Calculations on CoMn$_{4}$Ta$_{5}$ (space group P4/mmm, #123) (at 16 GPa) with r²SCAN yield a calculated bandgap of 0.00 eV. Calculations on Ni$_{2}$Y$_{7}$TeSe (space group Imm2, #44) (uniaxial strain ε = -1% along [001]) with SOGGA yield a calculated bandgap of 0.00 eV. Calculations on orthorhombic W$_{3}$Al$_{2}$O$_{12}$ with DD-r2SCANH yield a calculated bandgap of 7.92 eV. Calculations on MoWO6 (space group P4mm) (-0.8% uniaxial strain along [110]) with GGA-PBEsol yield a calculated bandgap of 0.30 eV. With GW (G0W0 from r2SCAN), we obtain for PbH$_{4}$ (space group C2/c, #15) a calculated bandgap of 6.21 eV. Calculations on HgMgTe$_{2}$ (space group Pmn2$_{1}$, #31) with LDA yield a calculated bandgap of 0.78 eV. With r2SCANh, we obtain for MnCaBaO$_{4}$ (space group I4mm, #107) (uniaxial strain ε = +0.5% along [001]) a calculated bandgap of 1.83 eV. In experiments on unstrained TiO2 (phase not stated), the band gap is 3.03 eV (0 K, direct). With HSE, we obtain for TiO$_{2}$ (space group I4$_{1}$/a, #88) (at the lattice parameters of NbO$_{2}$) a calculated bandgap of 3.80 eV. With HSE06+D3(BJ), we obtain for SiSe (space group Imma, #74) a calculated bandgap of 0.76 eV. With r²SCAN, we obtain for Ti4TaCu5 (space group P4/mmm) a calculated bandgap of 0.00 eV. Calculations on ZrNbSn2Se8 (space group Pm) (on the lattice of ZrNbSn2S8) with rev-vdW-DF2 yield a calculated bandgap of 0.00 eV. With AM05, we obtain for MoBaS$_{4}$ (space group I4$_{1}$/a, #88) (ε$_{biax}$ = +0.8% in the (001) plane) a calculated bandgap of 1.10 eV. With rVV10, we obtain for C$_{6}$H$_{3}$F$_{5}$O$_{3}$Se (space group P-1, #2) (at 0.5 GPa) a calculated bandgap of 3.26 eV. Calculations on Ni$_{2}$Co$_{2}$GeSi (space group P4mm, #99) with HSE yield a calculated bandgap of 0.00 eV. With HSE, we obtain for AgCuC$_{4}$N$_{6}$ (space group Amm2, #38) a calculated bandgap of 3.54 eV. With GGA-PBEsol, we obtain for Hf2CoCu3Al2 (space group P3m1) (-1.6% uniaxial strain along [11-20]) a calculated bandgap of 0.00 eV. Calculations on Pb3Mg2S5 (space group C2/m) with HSE yield a calculated bandgap of 1.55 eV. With LC-ωPBE, we obtain for RbTe (space group P-62m, #189) (at 0.5 GPa) a calculated bandgap of 6.01 eV. With HSE, we obtain for BaBiCuTe3 (space group Cmcm) a calculated bandgap of 1.47 eV. With PBE0, we obtain for Na$_{5}$RbAs$_{2}$ (space group Immm, #71) (ε$_{biax}$ = -1% in the (010) plane) a calculated bandgap of 0.90 eV. With HSE12s, we obtain for Cd$_{3}$Mg$_{3}$SSe$_{5}$ (space group P3m1, #156) a calculated bandgap of 2.15 eV. Calculations on Hg$_{2}$Cu$_{4}$SiGeS$_{8}$ (space group Amm2, #38) with LAK yield a calculated bandgap of 0.71 eV. Calculations on Sn$_{2}$Si$_{5}$C (space group I-4, #82) (ε$_{biax}$ = +3.6% in the (001) plane) with LDA yield a calculated bandgap of 0.00 eV. With GAM, we obtain for HgSn$_{4}$Se$_{5}$ (space group I4/mmm, #139) (at the lattice parameters of Pb$_{4}$HgSe$_{5}$) a calculated bandgap of 0.00 eV. As measured, unstrained SiC (6H, P63mc) has a band gap of 2.86 eV (298 K, indirect). With B1WC, we obtain for SiC (space group P3m1, #156) (uniaxial strain ε = -2% along [1-100]) a calculated bandgap of 2.43 eV. With OFR2, we obtain for PdAu6Ga (space group I4/mmm) a calculated bandgap of 0.00 eV. Experimentally, unstrained Bi2Se3 (tetradymite, R-3m) has a band gap of 0.27 eV (298 K). Calculations on rhombohedral Bi$_{2}$Se$_{3}$ (uniaxial strain ε = -1.5% along [1-100]) with HSE06+D3 yield a calculated bandgap of 0.94 eV. In experiments on TaBaNO2 (cubic perovskite, Pm-3m), the band gap is 1.8 eV (powder, diffuse reflectance). With SCAN, we obtain for TaBaNO$_{2}$ (space group P4/mmm, #123) a calculated bandgap of 0.63 eV. Calculations on MnCs$_{2}$F$_{5}$ (space group P4/mmm, #123) (ε$_{biax}$ = +1% in the (001) plane) with HSE (remark: not the ground state) yield a calculated bandgap of 3.16 eV. With DD-PBE0, we obtain for UBa$_{2}$P$_{2}$O$_{10}$ (space group C2/m, #12) a calculated bandgap of 6.25 eV. With rev-vdW-DF2, we obtain for Pt$_{5}$SSe$_{8}$Te (space group P3m1, #156) (ε$_{biax}$ = +0.75% in the (0001) plane) a calculated bandgap of 0.00 eV. Measurements on unstrained S (orthorhombic, Fddd) find a band gap of 2.6 eV. With rev-vdW-DF2, we obtain for rhombohedral S (space group R-3, #148) (ε$_{biax}$ = +0.75% in the (0001) plane) a calculated bandgap of 1.69 eV.